Calculated properties

ordered ScIn0.5Ga0.5Se3 [R3] by MACE-MPA-0 (machine-learned potential) (remark: without LO-TO splitting) -> top zone-centre optical mode 219 cm^-1
ordered In0.25Ga0.75Sb [Amm2] by DFT (PBEsol) (remark: without LO-TO splitting) -> top zone-centre optical mode 212 cm^-1
InAlAsBi [R3m] by DFT (LDA) (remark: without LO-TO splitting) -> top zone-centre optical mode 349 cm^-1
wurtzite AlN [P63mc] by DFT (r2SCAN) (remark: without LO-TO splitting) -> top zone-centre optical mode 745 cm^-1 [experiment: AlN (F-43m): highest zone-centre phonon = 646 cm⁻¹ (film, infrared spectroscopic ellipsometry)]